Task: estimate the HSE06+D3 result for Ruddlesden-Popper Sr2TiO4 (I4/mmm) (remark: the highest polar mode's).
Answer: TO(Γ) frequency 577 cm⁻¹

Task: estimate the HSEsol result for CdSb (Pbca, No. 61).
Answer: calculated E$_g$ 0.50 eV
In experiments on it, the band gap is 0.45 eV (298 K).

Q: What does HSEsol, Reuss's bound, as under hydrostatic pressure give for rhombohedral Bi (R-3m)?
A: The bulk modulus is 36 GPa.
When Bi (R-3m) is measured, the bulk modulus is 32.7 GPa (trigonal, single crystal, 295 K, Reuss value from single-crystal elastic constants).

Q: What does optB88-vdW give for PbBiO$_2$Cl (Cmcm, No. 63)?
A: The V/N is 20.0 Å³/atom.
Experimentally, it has a volume of 19.49 Å³/atom (diffraction).

Task: estimate the vdW-DF2 result for wolframite-type MgWO4 (P2/c).
Answer: a 4.760 Å, b 5.826 Å, cell parameter along the c axis 5.040 Å and lattice angle β 90.47 deg
Experiment gives MgWO4 (P2/c) a = 4.686, b = 5.674, c = 4.927 Å (powder XRD, on the paper's own axes).

Task: estimate the PBE+U result for YbFe$_2$O$_4$ (R$\bar{3}$m, No. 166).
Answer: V/N 12.8 Å³/atom
When it is measured, the volume is 12.33 Å³/atom (diffraction).

Q: What does DFT-PBE give for Sn$_4$As$_3$ (R$\bar{3}$m, No. 166)?
A: The V/N is 26.1 Å³/atom.
Measurements on it find a volume of 24.76 Å³/atom (diffraction).

Q: What does r2SCAN+D4 give for YBCO (Ba2YCu3O7)?
A: The C33 is 171 GPa, the C44 is 59.3 GPa and the C66 is 98.9 GPa.

Q: What does r2SCANh give for β-MnS?
A: The formation energy per atom is -1.25 eV per atom.
When MnS (F-43m) is measured, the formation enthalpy is -47.6 kcal/mol, or -1.03 eV/atom (β, sphalerite, 298 K).

Task: estimate the r2SCAN+rVV10 result for alpha-Nb$_2$C (Pnma, No. 62).
Answer: V/N 14.0 Å³/atom

Q: What does r2SCAN, corrected for spin-orbit coupling give for IrAs3 (Im-3)?
A: The formation energy per atom is -0.49 eV per atom.

Task: estimate the DFT-PBEsol result for PrAlO3 (R-3c).
Answer: V/N 10.7 Å³/atom
Experimentally, it has a volume of 10.78 Å³/atom (diffraction).

Task: estimate the revPBE+D3 result for B2 TiRu (Pm-3m).
Answer: formation energy per atom -0.79 eV per atom
Experiment gives it a formation enthalpy of -154 kJ/mol (calorimetry).

Task: estimate the DFT-r2SCAN result for RbSc(SeO$_3$)$_2$ (P6$_3$mc, No. 186).
Answer: formation energy per atom -1.89 eV per atom

Task: estimate the r2SCAN+D3 result for scheelite-type CaMoO$_4$.
Answer: formation energy per atom -2.77 eV per atom
Experimentally, CaMoO4 (I41/a) has a formation enthalpy of -1546 kJ/mol (298 K, Kubaschewski's thermochemical tables).

Q: What does HSE06, corrected for spin-orbit coupling give for Ca3Ga3TaSi2O14 (P321)?
A: The calculated E$_g$ is 5.86 eV.